First-principles data

HSE12s+SOC run on In3Ti4 [P6/mmm, no. 191] finished: volume per atom = 18.8 Å^3/atom
PET-MAD-S 1.6+D3(BJ) (machine-learned potential) run on SnRb2Cl2Br4 [C2/m, no. 12] finished: bulk modulus = 16 GPa
DFT-HSE06 run on AgMgCsS2 [Cmme, no. 67], -3% biaxial strain in the (010) plane finished: calculated band gap Eg = 3.23 eV
DFT-HSE06 run on ordered AlP0.5Sb0.5 [R3m, no. 160], +0.75% uniaxial strain along [0001] finished: average lateral strain = -0.159 %
rVV10 run on MgVI4 [R-3m], +3.6% uniaxial strain along [11-20], other dimensions held finished: lowest optical phonon frequency at Γ (imaginary shown as negative) = 17.50 cm^-1
SevenNet-0 (machine-learned potential) run on vanadium(V) oxide [P-1, no. 2], at 3 GPa finished: volume per atom = 12.8 Å^3/atom; vs measured: V2O5 (Pmmn) at ambient pressure: volume 12.91 Å³/atom (diffraction)
DFT-r2SCAN run on NiTiCaAs2 [I-4m2, no. 119] finished: volume per atom = 19.0 Å^3/atom
DFT-r2SCAN run on BiLu2PO8 [C2, no. 5] (remark: without LO-TO splitting) finished: top zone-centre optical mode = 986 cm^-1